DFT results

When an atomically thin sheet of 2H β-GaSe (3 layers) is calculated with HSE06@PBE, the computed E_gap is 2.2 eV. Measurements on GaSe (P63/mmc) find a band gap of 3.5 eV (film, doped, 1 layer, 77 K, scanning tunnelling spectroscopy).